Calculated properties

Q: What does PET-OMat-S (machine-learned potential) give for trigonal Sc$_2$Au$_3$In intermetallic [No. 164]?
A: The elastic constant C$_{44}$ is 21.83 GPa, the ν$_H$ is 0.372, the v$_L$ (polycrystal) is 3.401 km/s, the transverse wave speed c$_T$ in a polycrystalline solid is 1.536 km/s and the Debye temperature from elastic wave velocities is 190.7 K.

Task: estimate the r2SCAN+SOC result for a (110)-oriented surface of tetragonal MgZr$_2$Mo intermetallic [No. 123] (thickness t = 4.8 Å).
Answer: surface energy per unit area 1.62 J/m^2

Task: estimate the HSE result for a W-for-Mo substitution (WMo) (8-fold site) in tetragonal TaMo$_4$ intermetallic [No. 139] (1 in every 20 substituted) (remark: doubtful: it includes the strain energy of another functional's geometry).
Answer: substitutional energy -0.04 eV

Task: estimate the r2SCAN+D3(BJ) result for the (110) surface of SnGeO4 [I41md] (9.2 Å film).
Answer: surface energy per unit area 1.39 J/m^2

Q: What does HISS give for a Ge-for-As substitution (GeAs) in monoclinic AsP [No. 11] (1 in every 16 substituted)?
A: The density of states within about 0.4 eV of the Fermi energy is 0.067 states/eV per atom.

Q: What does GGA-PBEsol give for LiPoO2Br [P21/m]?
A: The mean atomic volume is 18.5 Å^3/atom.

Task: estimate the rVV10 result for a F-for-S substitution (FS) (site 4 of 4) in 6R-TaS$_2$ [No. 160] (1 in every 16 substituted).
Answer: density of states within about 0.4 eV of the Fermi energy 0.573 states/eV per atom

Q: What does HSE12s give for Sc6IrAs2 [P-62m]?
A: The calculated VBM–CBM gap is 0.00 eV.

Task: estimate the r2SCAN50 result for monoclinic ordered Al$_{0.75}$In$_{0.25}$S [No. 6].
Answer: calculated VBM–CBM gap 4.75 eV

Q: What does HSE give for a Zr-for-Ti substitution (ZrTi) (next to 12 Co and 4 Ti) in monoclinic Ti$_3$NbCo$_8$ intermetallic [No. 8] (1 in every 9 substituted) (remark: doubtful: it includes the strain energy of another functional's geometry)?
A: The substitutional energy is -0.06 eV.

Task: estimate the DFT-LDA result for a Cd-for-Ca substitution (CdCa) in rhombohedral CaScS$_2$ (calcium scandium sulfide) [No. 166] (1 in every 7 substituted).
Answer: density of states within about 0.4 eV of the Fermi energy 0.451 states/eV per atom

Q: What does r²SCAN give for an Au-for-Ni substitution (AuNi) in bunsenite (NiO) (12.5% Au doping) (remark: not the ground state)?
A: The lattice parameter a is 4.260 Å, the average bond length at the dopant site (6 nearest neighbors) is 2.306 Å and the change in average atomic volume is 5.173 %.

Task: estimate the r²SCAN result for tetragonal ScZr$_5$Zn$_4$ intermetallic [No. 123].
Answer: mean atomic volume 19.5 Å^3/atom

Q: What does HSE give for a Co-for-Nb substitution (CoNb) in hexagonal Nb$_3$S$_4$ (niobium sulfide) [No. 176] (1 in every 12 substituted) (remark: doubtful: it includes the strain energy of another functional's geometry)?
A: The substitutional energy is 1.57 eV.

Q: What does HSE give for a neutral vacancy on the Ge sublattice (VGe) (site 3 of 4) in monoclinic Ge$_2$Si$_3$C$_2$ [No. 8] (42 atoms/cell) (remark: doubtful: the run may have ended in a false, metastable or unconverged electronic or spin state)?
A: The density of states within about 0.4 eV of the Fermi energy is 0.169 states/eV per atom.

Q: What does GGA-PBEsol give for MnP-type PdGe [Pnma]?
A: The mean atomic volume is 15.8 Å^3/atom.
In the lab, PdGe (Pnma) shows a volume of 15.75 Å³/atom (diffraction).